Calculated properties

compound	space group	case	method	volume per atom [A^3/atom]	expt.
Zn2SnGeO6	R3	+0.8% biaxial strain in the (10-10) plane	SevenNet-0 (machine-learned potential)	10.9	-
RuCoPtNi	Pmmm	-	DFT-PBEsol	12.4	-
InGaN2	P3m1	-2.4% biaxial strain in the (0001) plane	GFN1-xTB (tight binding)	14.5	-
Ca2Pb3Sn3	P-4m2	-	DFT-PBEsol	27.2	-
zinc(II) oxide	F-43m	-	MS2	11.9	ZnO (P63mc): volume 11.90 Å³/atom (293 K, diffraction)
antifluorite rubidium selenide	Fm-3m	-	DFT-PBE	45.1	volume 42.97 Å³/atom (diffraction)
Mg4SeTe3	P3m1	-0.75% biaxial strain in the (0001) plane	PET-OMat-S (machine-learned potential)	32.2	-
B2 AuCd	Pm-3m	-	DFT-PBEsol	18.3	volume 18.30 Å³/atom (diffraction)
TiTa	P4/mmm	-	DFT (LDA)	16.7	-
ScGaO3	Pnma	+0.75% uniaxial strain along [001]	DFT-PBE	10.4	-
In5Ga3Te8	C2	-0.8% biaxial strain in the (100) plane	PET-OMAD-S (machine-learned potential)	29.1	-
Cu4ICl3	P-43m	-	DFT (r2SCAN)	21.1	-
ZrTaPtZn	P4mm	-	PET-MAD-S 1.6 (machine-learned potential)	17.4	-
Au2NaClBr2	P3m1	at 0.5 GPa	DFT-PBE	24.1	-
half-Heusler yttrium platinum bismuthide	-	+2% uniaxial strain along [111]	PET-MAD-S 1.6+D3(BJ) (machine-learned potential)	24.8	-
HfO2	P42/nmc	+1.5% uniaxial strain along [100]	DFT-PBE	11.5	unstrained HfO2 (P21/c): volume 11.53 Å³/atom (diffraction)